Task: estimate the PET-OMat-S (machine-learned potential) result for TaNb2Ru9 (Cmmm) (-0.8% biaxial strain in the (100) plane).
Answer: volume per atom 14.7 A^3/atom

Task: estimate the r2SCAN meta-GGA result for YPaO4 (I41/amd).
Answer: frequency of the lowest Γ-point optical mode (negative values denote imaginary frequencies) 137.6 cm-1, average high-frequency dielectric constant 5.011, directionally averaged long-wavelength refractive index 2.239 and optical anisotropy Δn (ne − no) 0.049

Experimentally, ZrRh (Pm-3m) has a volume of 17.24 Å³/atom (diffraction).
Q: What does PET-OMat-S (machine-learned potential) give for ZrRh (Pm-3m, No. 221)?
A: The volume per atom is 17.9 A^3/atom.

Q: What does MACE-MPA-0 (machine-learned potential) give for ZrTaSi2 (Pmm2, No. 25) (under 2.5 GPa pressure)?
A: The volume per atom is 16.5 A^3/atom.